Computed values

Calculations on RuWO5 [I4mm] with LDA yield a net magnetic moment of 0.00 μB/atom. Calculations on CuZnSn2O6 [R3] (at 8 GPa) with GGA-PBE yield a net magnetic moment of 0.10 μB/atom. Calculations on CuIn$_{2}$Al$_{3}$O$_{8}$ [Cm, no. 8] (+0.8% biaxial strain in the (001) plane) with GGA-PBE yield a lattice constant a of 17.23 Å, a lattice constant b of 3.295 Å, a lattice constant c of 5.697 Å, a density of 5.181 g/cm³, a mean distance to the nearest neighbour of 1.907 Å and a shortest distance from Al to its first shell of neighbours of 1.794 Å. With MACE-MPA-0 (machine-learned potential), we obtain for In$_{2}$B$_{5}$AlN$_{8}$ [P3m1, no. 156] (+2% biaxial strain in the (0001) plane) an energy relative to the unstrained cell of 7.370 meV/atom and a mean in-plane stress, positive in tension of 6.977 GPa. With rev-vdW-DF2, we obtain for ScBN$_{2}$ [P$\bar{6}$m2, no. 187] (on the lattice of AlBN2) a density of states within about 0.2 eV of the Fermi level of 0.437 states/eV per atom and a mean Fermi velocity of 2.496 10⁵ m/s. With r²SCAN, we obtain for ordered Zr$_{0.5}$Ti$_{0.5}$Si [Cmmm, no. 65] a formation energy of -0.51 eV/atom. Calculations on TaMo$_{3}$S$_{7}$Te [Cm, no. 8] (-1.5% biaxial strain in the (100) plane, other dimensions held) with r2SCAN+D3(BJ) yield a mean distance to the nearest neighbour of 2.426 Å, a shortest distance from S to its first shell of neighbours of 2.386 Å and a longest distance from S to its first shell of neighbours of 2.443 Å. With GGA-PBEsol, we obtain for GeAs$_{2}$S$_{2}$Te$_{2}$ [Cm, no. 8] a formation energy of -0.02 eV/atom. Calculations on β-NiZn [Pm$\bar{3}$m, no. 221] (-3.6% uniaxial strain along [001]) with r²SCAN (remark: without LO-TO splitting) yield a highest zone-center phonon frequency of 252 cm-1. Calculations on WRe$_{7}$ [P2/m, no. 10] (on the lattice of WMo7) with GGA-PBEsol (remark: doubtful: a control may not isolate what it is meant to, or may not be quite as described) yield a density of states within about 0.2 eV of the Fermi level of 0.949 states/eV per atom. With PBE+rVV10L, we obtain for gamma-Ni a volume of 10.7 Å³/atom. Experimentally, it has a volume of 10.94 Å³/atom (diffraction). With PBE+U, we obtain for Gd$_{3}$WB$_{6}$Si [Cmcm, no. 63] a volume of 13.0 Å³/atom. Calculations on Si$_{2}$N$_{2}$O [Imm2, no. 44] with GGA-PBE yield a volume of 12.3 Å³/atom. As measured, Si2N2O (Cmc21) has a volume of 11.76 Å³/atom (diffraction). With rSCAN, we obtain for SrFe$_{2}$P$_{4}$O$_{14}$ [P$\bar{1}$, no. 2] (+1.5% biaxial strain in the (001) plane) (remark: not the ground state) a theoretical band gap of 1.60 eV. Calculations on monoclinic MnSb2S4 [C2/m] (+1.5% biaxial strain in the (001) plane, other dimensions held) with HSEsol yield a largest spin moment on one atom of 4.475 μB. With MACE-MPA-0 (machine-learned potential), we obtain for Sn$_{3}$GeSi$_{2}$N$_{8}$ [Pm, no. 6] (+1% biaxial strain in the (100) plane) a volume of 14.0 Å³/atom. With PBE0@PBE, we obtain for beta-cristobalite SiO$_{2}$ [Fd$\bar{3}$m, no. 227] (+1% biaxial strain in the (111) plane, other dimensions held) a theoretical band gap of 7.87 eV. Measurements on unstrained SiO2 (amorphous, fused silica) find a band gap of 9.0 eV (298 K). Calculations on Sr2FeNbO6 [P4/mmm] with LAK yield a density of states within about 0.2 eV of the Fermi level of 0.100 states/eV per atom, a spin polarisation near the Fermi level of -37.63 % and a largest spin moment on one atom of 4.126 μB. Calculations on Cu$_{2}$SeI$_{2}$ [Pmmm, no. 47] with r2SCAN+D3(BJ) yield a volume of 30.4 Å³/atom. Calculations on KPb$_{2}$PF$_{2}$ [P$\bar{6}$m2, no. 187] (at 2 GPa) with revPBE yield a theoretical smallest direct gap of 1.095 eV. With GGA-PBEsol, we obtain for Mg$_{2}$Sb [I4/mmm, no. 139] an elastic constant C33 of 79.05 GPa, an elastic constant C44 of 7.06 GPa, a Poisson's ratio (Hill average) of 0.357, a longitudinal speed of sound in a polycrystal of 4.144 km/s, a transverse speed of sound in a polycrystal of 1.952 km/s and an elastic Debye temperature of 229.4 K. Calculations on CaPbAl$_{4}$Se$_{8}$ [P422, no. 89] with GGA-PBEsol (remark: doubtful: it includes the strain energy of another functional's geometry) yield a formation energy of -0.96 eV/atom. With GGA-PBEsol, we obtain for Heusler FeCo2In [Fm-3m] (+3% biaxial strain in the (001) plane) a volume of 13.0 Å³/atom. As measured, unstrained FeCo2In (Fm-3m) has a volume of 11.67 Å³/atom (diffraction). With GGA-PBE, we obtain for NiAs-type VP [P63/mmc] a resistivity times mean free path, ρλ (along c) of 12.81 10⁻¹⁶ Ω m².